yuanjiangite (AuSn)
functional: r²SCAN
remark: without LO-TO splitting
highest zone-center phonon: 156 cm-1

B2 CsBr, under an applied pressure of 3 GPa
functional: r²SCAN
remark: without LO-TO splitting
highest zone-center phonon: 99 cm-1
measured: CsBr (Pm-3m) at ambient pressure: highest zone-centre phonon 76.39 cm⁻¹ (measured phonon dispersion)